DFT results

Compound, Space group, Case, Theory, Remark, Result, measured
Co6Mn, Cmcm, -, PBE, doubtful, N(E) within ~0.4 eV of EF 1.339 states/eV per atom; degree of spin polarisation around EF -27.48 %; largest atomic spin magnetic moment 1.440 μB, -
rhombohedral graphite (C), R-3m, -0.75% biaxial strain parallel to (0001), GFN1-xTB (tight binding), -, mean atomic volume 8.4 A^3/atom, unstrained C (R-3m): volume = 8.74 Å³/atom (diffraction)
Ge3Sn, Cm, -, PBE, -, average Sn-site bond length (4 nearest neighbors) 2.693 Å, -
AlIn3Pd2, Cmmm, -, AM05, -, mean atomic volume 20.6 A^3/atom, -
La2NiVO6, P21/c, -, PBE+U, -, mean atomic volume 12.3 A^3/atom, -
Pb2HgI6, P3m1, -, PBE+D3(BJ), -, mean atomic volume 39.6 A^3/atom, -
HfSi2Zr, Pmc21, -, MACE-MPA-0 (machine-learned potential), -, ΔEf -0.89 eV per atom, -
Al3As2Sb, P3m1, in the Ga3As2Sb lattice, LDA, -, calculated minimum vertical band gap 0.608 eV, -
MoReS8W2, P3m1, -, PBE+D3(BJ), -, mean atomic volume 17.2 A^3/atom, -
C2TaW, Pmm2, -, PBEsol, -, mean atomic volume 10.8 A^3/atom, -
In3GaAs4, R3m, -, PBEsol, -, ΔEf -0.21 eV per atom, -
InN2Sc, R-3m, pressurized to 6 GPa, r²SCAN, -, mean atomic volume 11.7 A^3/atom, -